* C3H5AuFN (#11): SevenNet-l3i5+D3(BJ) (machine-learned potential) volume 10.2 Å³ per atom
* AlFe2Hf (#123), P4/mmm order with 33% unlike pairs: PET-OMat-S (machine-learned potential) energy relative to the Fm-3m order 44.73 meV/atom
* Pd2Ge (P4/nmm), -2.4% biaxial strain in the (001) plane: DFT-r2SCAN lattice constant a 3.717 Å, lattice constant c 6.548 Å, density 10.48 g/cm³, mean distance to the nearest neighbour 2.458 Å, shortest distance from Pd to its first shell of neighbours 2.425 Å, longest distance from Pd to its first shell of neighbours 3.046 Å; vs measured: unstrained Pd2Ge (Fe2P type, P-62m): density 10.69 g/cm³ (X-ray density)
* Al2CdMn (#139), on the lattice of MnGaAl2: PBEsol+DMFT largest lasting moment of a d shell in the paramagnet 1.503 μB, largest instantaneous moment of a d shell 2.311 μB
* NiSi2P3 (#44), -3% uniaxial strain along [001]: DFT-PBEsol calculated band gap 0.00 eV
* C16H16N2Te4 (#2): DFT (LDA) electron effective mass 0.99 electron masses
* Pb2H3I (#164): DFT-PBEsol density of states within about 0.2 eV of the Fermi level 0.070 states/eV per atom, elastic constant C11 51.98 GPa, elastic constant C12 43.60 GPa, elastic constant C13 19.71 GPa, elastic constant C33 72.51 GPa, elastic constant C44 21.73 GPa
* tantalum phosphide (TaP) (#225): DFT-r2SCAN bulk modulus 194 GPa; vs measured: TaP (I41md): bulk modulus 225 GPa (synchrotron XRD in a diamond anvil cell)
* HfLiRbF6 (#149), on the lattice of RbLiTiF6: DFT-PBEsol mean distance to the nearest neighbour 2.070 Å, mean distance from the Hf site to its 6 nearest neighbours 1.987 Å
* ordered In0.5Al0.5N (#26): TPSS hole mass (harmonic mean over directions) 0.463 m_e
* Ce2PdRh5B2 (I4/mmm): DFT-r2SCAN calculated band gap 0.00 eV
* ordered Cd0.4Hg0.6S (#160): DFT-r2SCAN calculated band gap 0.32 eV